At the SevenNet-0 (machine-learned potential) level, KNaNb₂O₆ (potassium sodium niobate) (No. 146) shows a formation energy of -2.45 eV per atom.
According to PBE, AlN (F-43m) (remark: doubtful: it includes the strain energy of another functional's geometry) has an energy relative to the wurtzite structure of 22.49 meV/atom.
According to PBEsol, GaAlPAs (P3m1) (+1% biaxial strain in the (0001) plane, other dimensions held) has a lowest optical phonon at the zone centre (negative if imaginary) of 54.50 cm⁻¹.
At the PBEsol level, SnGeSeS₃ (No. 1) shows a formation energy of -0.32 eV per atom.
At the PET-MAD-S 1.6 (machine-learned potential) level, SrAg₂Si₂ (No. 139) (+1% biaxial strain in the (001) plane) shows a lowest optical phonon at the zone centre (negative if imaginary) of 84.60 cm⁻¹.
According to PBEsol, CoAl (cobalt aluminide) (No. 198) (-0.5% uniaxial strain along [001]) has a volume of 11.7 Å³ per atom.
According to PBE+D3(BJ), monoclinic InSe (C2/m) has a shortest distance from In to another atom of 2.683 Å.
At the r2SCAN level, W₃Re (No. 71) (+1.5% uniaxial strain along [001]) shows a volume of 15.8 Å³ per atom.
According to WC, Ba2LiScO4 (P4/mmm) has a calculated band gap of 1.89 eV.
According to PBE+U, TeMoO₆ (No. 99) has a volume of 13.9 Å³ per atom.
According to MS2, HfMoN₂ (No. 123) (on the lattice of HfZrN2) has a density of states within about 0.2 eV of the Fermi level of 0.721 states/eV per atom and a mean Fermi velocity of 4.267 10⁵ m/s.
At the GW (G₀W₀@PBE) level, rutile magnesium fluoride (No. 136) (-4.5% uniaxial strain along [100]) shows a calculated smallest direct gap of 11.46 eV. Experimentally, unstrained MgF2 (P42/mnm) has an optical gap of 11.8 eV (single crystal, approximate one-photon absorption edge).
According to HSE06@PBE, KH2PO3S (Cm) (+3% biaxial strain in the (100) plane, other dimensions held) has a calculated smallest direct gap of 5.813 eV.
At the rSCAN level, CdMnSe₂ (No. 160) (remark: not the ground state) shows a magnetic moment of 1.25 μB per atom.
According to PBE, Co6Al2C (P4/mmm) has a magnetic moment of 0.46 μB per atom.
At the PBEsol level, HfZrGe₂O₈ (No. 82) (+1.5% biaxial strain in the (100) plane) (remark: doubtful) shows a hole mass (harmonic mean over directions) of 1.275 m_e.
According to r2SCAN, TiCo₂Hg (No. 225) has a calculated band gap of 0.00 eV.
According to rVV10, ReSTe (No. 160) has an elastic constant C13 of 30.69 GPa, an elastic constant C33 of 54.70 GPa, an elastic constant C44 of 6.03 GPa and a Poisson's ratio (Hill average) of 0.339.
According to PET-MAD-S 1.6 (machine-learned potential), rocksalt titanium carbide (No. 225) has a longitudinal speed of sound in a polycrystal of 9.994 km/s, a transverse speed of sound in a polycrystal of 6.053 km/s and an elastic Debye temperature of 916.9 K. Experimentally, it has a longitudinal speed of sound of 10.12 km/s (ceramic, ultrasonic pulse-echo), a transverse speed of sound of 6.1 km/s (ceramic, 96% dense, pulse-echo ultrasonic) and a Debye temperature of 860 K (calorimetric).
According to MACE-MPA-0 (machine-learned potential), 8H-zinc sulfide (-3% biaxial strain in the (0001) plane) has a volume of 19.4 Å³ per atom. In experiments on unstrained ZnS (8-layer polytype, P63mc), the volume is 19.71 Å³/atom (diffraction).
At the r2SCAN level, ordered Zr₀.₇₅Hf₀.₂₅O₂ (No. 25) shows a lattice constant a of 3.593 Å, a lattice constant b of 7.184 Å, a lattice constant c of 5.212 Å, a density of 7.160 g/cm³, a mean distance to the nearest neighbour of 2.068 Å and a shortest distance from O to its first shell of neighbours of 2.058 Å.
According to PBEsol, SnSiO4 (Cmmm) (-1.6% uniaxial strain along [100]) has a longest distance from Si to its first shell of neighbours of 1.877 Å and a mean transverse strain of 0.367 %.
At the PBEsol level, Fe₂CoNi (No. 25) (+2.4% shear strain between [001] and [010]) shows a magnetic moment of 1.73 μB per atom.
At the EAM (force field) level, PtCu₃ (No. 12) (+2.25% shear strain between [100] and [010]) shows an energy relative to the unstrained cell of 0.702 meV/atom and a shear stress of 0.844 GPa.
According to PBE, LaAuCdCu (No. 216) (at 4 GPa) has a calculated band gap of 0.00 eV.
At the PBE+U level, Li₂CaMn₃O₈ (No. 166) shows a magnetic moment of 0.64 μB per atom.
At the PBEsol level, In₃Ga₂Sb₄As (No. 44) shows a density of 5.625 g/cm³, a mean distance to the nearest neighbour of 2.682 Å, a lattice constant a of 4.433 Å, a lattice constant b of 4.444 Å, a lattice constant c of 31.34 Å and a mean distance from the Sb site to its 4 nearest neighbours of 2.745 Å.
At the PBE level, SnHgSeTe (No. 123) shows a volume of 29.0 Å³ per atom.
At the PW91 level, LaInO₃ (lanthanum indate) (No. 156) shows an electron effective mass of 0.30 electron masses.
At the PBEsol+D3(BJ) level, Au₂FI (No. 38) shows a density of states at the Fermi level of 0.519 states/eV per atom and a mean Fermi velocity of 3.026 10⁵ m/s.
According to revPBE, MoN (molybdenum mononitride) (No. 194) has a density of states at the Fermi level of 0.388 states/eV per atom.
According to PET-OMat-S+D3(BJ) (machine-learned potential), InSc₅GaN₇ (No. 8) has a lowest optical phonon at the zone centre (negative if imaginary) of 100.3 cm⁻¹.